DFT results

1. Te<sub>6</sub>O<sub>11</sub>Cl<sub>2</sub> in Cmcm: r²SCAN+rVV10 volume per atom 16.0 Å³/atom; vs experiment: Te6O11Cl2 (P21/m): volume = 16.12 Å³/atom (diffraction)
2. Ba3HoCr4(PO4)8 in C2: r²SCAN+U (remark: 4f moments left out; the magnetic order is undecided) magnetization M 0.19 Bohr magnetons per atom
3. SnIn<sub>2</sub>MgO<sub>6</sub> in R3: an optimally tuned hybrid (PBE-based, with a spin-orbit correction) calculated difference between the minimum direct gap and the fundamental gap with the optimally tuned hybrid functional 0.06 eV
4. NbTi<sub>2</sub>O<sub>6</sub> in P4<sub>2</sub>/mnm: DFT (r2SCAN) maximum local moment m<sub>max</sub> 0.27 μ_B, magnetisation μ<sub>0M</sub> 0.12 T, magnitude of the spin polarisation P at the Fermi energy 90 %, energy change from FM to the most stable non-FM ordering 12 meV per magnetic atom
5. ZnCu<sub>2</sub>GeTeS<sub>3</sub> in Cm, W replacing Cu: the study of a defect (r²SCAN, along one configuration coordinate) FWHM of the defect emission band at room temperature 0.19 eV, Huang-Rhys factor of the defect 5.2
6. pyrite-type SnO<sub>2</sub>: HSE06 (on a learned potential's structures, which DFT didn't relax again where its forces were small, with any size correction from that potential's own relaxations, and in HSE06's lattice) (remark: here with no correction for the supercell's size) O vacancy migration barrier along the lowest-energy path (HSE06) 0.65 eV
7. CdIn2SnP4 in I-42m, (110) surface: DFT (r2SCAN) surface formation energy 0.72 J m-2
8. NiTiY(001) in P4/nmm, non-spin-polarized: DFT (r2SCAN) WF 2.57 eV
9. FeMn<sub>2</sub>Si(110) in F-43m: DFT (r2SCAN) (remark: on (110), next to Fe and Mn) r2SCAN energy of NH<sub>3</sub> fragments coadsorbed on neighboring sites -1.19 eV
10. Ba6Si2O in P21/c: DFT (r2SCAN) volume per atom 37.7 Å³/atom
11. SnGaCa<sub>2</sub>N(11-2) in P2<sub>1</sub>/m: r²SCAN+rVV10 surface formation energy 0.74 J m-2
12. Be<sub>2</sub>GeSiN<sub>4</sub> in I-4: G0W0 with spin-orbit coupling calculated VBM–CBM gap 5.38 eV